Simulation summary

formula; symmetry; case; method; remark; result; experiment
ε-Ti2N; P42/mnm, tetragonal; under uniaxial strain of +0.75% in the [110] direction; GGA-PBEsol; -; V/N 12.1 Å^3/atom; unstrained Ti2N (P42/mnm): volume = 12.37 Å³/atom (diffraction)
Na3HF2; Immm, orthorhombic; under uniaxial strain of -1.6% in the [001] direction; r²SCAN; -; V/N 12.4 Å^3/atom; -
La2PtAgZn4; Amm2; -; BLYP; -; theoretical bandgap energy 0.00 eV; -
ordered Sr0.5Ca0.5Cd; Fm-3m, cubic; at the lattice parameters of SrCaAg2; HSE; without LO-TO splitting; highest Γ-point phonon frequency 167 cm⁻¹; -